{"formula": "Sr2TiNbO6", "sg": "P4/mmm", "xc": "DFT (PBEsol)", "lowest optical phonon at the zone centre (negative if imaginary) [cm⁻¹]": 98.95}
{"formula": "gallium(III) arsenide", "case": "-1% strain applied along the [001] axis", "xc": "HSE06@PBE", "calculated smallest direct gap [eV]": 0.755, "observed": "unstrained GaAs (cubic, F-43m): band gap = 1.35 eV"}
{"formula": "ordered Al0.5In0.5N", "sg": "P-4m2", "xc": "DFT (PBE)", "energy of formation [eV per atom]": -0.57}
{"formula": "Na3Y3Se5S", "sg": "Cm", "case": "at 2 GPa", "xc": "rSCAN", "calculated band gap [eV]": 2.23}
{"formula": "InGa3Al2N6", "sg": "P3m1", "case": "(0001) biaxial strain, ε = +1.5%", "xc": "DFT (PBE)", "calculated smallest direct gap [eV]": 1.089}
{"formula": "Li2PdCd", "sg": "Fm-3m", "case": "using the Li2PdAg cell parameters", "xc": "DFT (r2SCAN)", "calculated band gap [eV]": 0.00}
{"formula": "δ′-niobium mononitride", "case": "initially NiAs-type", "xc": "DFT (r2SCAN)", "density of states within about 0.2 eV of the Fermi level [states/eV per atom]": 0.282, "mean Fermi velocity [10⁵ m/s]": 4.771, "energy relative to the WC type structure [meV/atom]": 208.0}
{"formula": "ordered GaP0.4As0.6", "sg": "R3m", "case": "(0001) biaxial strain, ε = -1.5%", "xc": "PET-OMAD-S (machine-learned potential)", "volume [Å³ per atom]": 21.1}
{"formula": "copper thiochromite", "sg": "C2/m", "xc": "DFT (PBE)", "remark": "not the ground state", "volume [Å³ per atom]": 15.3, "observed": "CuCr2S4 (Fd-3m): volume = 16.91 Å³/atom (diffraction)"}
{"formula": "LiBiSn2O6", "sg": "R3", "xc": "SevenNet-0 (machine-learned potential)", "remark": "without LO-TO splitting", "top optical phonon [cm⁻¹]": 669}
{"formula": "ordered HTa0.5Nb0.5O3", "sg": "R-3", "xc": "DFT (PBE)", "mean electron mass [electron masses]": 0.57}
{"formula": "boron antimonide", "case": "atomically thin sheet", "xc": "DFT (PBEsol)", "electron affinity [eV]": 4.26}
{"formula": "ordered LiCa2Zn0.5Cd0.5", "sg": "R-3m", "case": "(0001) biaxial strain, ε = -3%", "xc": "DFT (PBEsol)", "volume [Å³ per atom]": 25.7}
{"formula": "HfMoSi", "sg": "Pnma", "case": "+1.5% biaxial strain in the (001) plane", "xc": "SevenNet-l3i5 (machine-learned potential)", "volume [Å³ per atom]": 16.9}
{"formula": "BaSrNiAsO6", "sg": "F-43m", "case": "uniaxial [001] strain of +3%, laterally clamped", "xc": "DFT (PBEsol)", "remark": "doubtful", "density of states within about 0.2 eV of the Fermi level [states/eV per atom]": 0.469}
{"formula": "Sc2GaAl3N6", "sg": "P3m1", "xc": "PW91", "remark": "doubtful: it includes the strain energy of another functional's geometry", "energy of formation [eV per atom]": -1.24}
{"formula": "ordered SnS0.5Se0.5", "sg": "Amm2", "case": "using the Pb2SSe cell parameters", "xc": "revPBE", "mean electron mass [electron masses]": 0.15}
{"formula": "InAl7N8", "sg": "P4/mmm", "xc": "DFT (PBEsol)", "hole mass (harmonic mean over directions) [m_e]": 0.435}
{"formula": "greenockite (cadmium sulphide)", "case": "ε_biax = +1.5% in the (0001) plane, all other strains zero", "xc": "DFT (PBE)", "remark": "doubtful", "mean electronic relative permittivity": 6.273, "long-wavelength refractive index (mean over directions)": 2.505, "observed": "unstrained CdS (P63mc): refractive index = 2.44; unstrained CdS (wurtzite, P63mc): electronic permittivity = 5.2 (averaged)"}
{"formula": "murashkoite (iron monophosphide)", "xc": "DFT (PBE)", "remark": "doubtful", "density of states within about 0.2 eV of the Fermi level [states/eV per atom]": 0.233}
{"formula": "NiSnAs2", "sg": "R3m", "xc": "DFT (PBE)", "density of states within about 0.2 eV of the Fermi level [states/eV per atom]": 0.629, "mean Fermi velocity [10⁵ m/s]": 5.135}
{"formula": "Au3Fe", "sg": "C2/m", "xc": "MACE-MPA-0 (machine-learned potential)", "bulk modulus [GPa]": 131}
{"formula": "kyanite (Al2SiO5)", "xc": "DFT (PBE)", "lattice constant a [Å]": 5.636, "lattice constant b [Å]": 7.205, "lattice constant c [Å]": 7.935, "density [g/cm³]": 3.547, "mean distance to the nearest neighbour [Å]": 1.733, "shortest distance from O to its first shell of neighbours [Å]": 1.637, "observed": "a = 7.12, b = 7.848, c = 5.574 Å (single crystal, single-crystal X-ray diffraction, on the paper's own axes), density = 3.63 g/cm³ (kyanite)"}
{"formula": "titania", "sg": "P4_2/nmc", "case": "using the HfO2 cell parameters", "xc": "GW (G₀W₀@PBE)", "calculated smallest direct gap [eV]": 3.210, "observed": "unstrained TiO2 (anatase, I41/amd): smallest direct gap = 3.98 eV (experiment quoted from earlier work)"}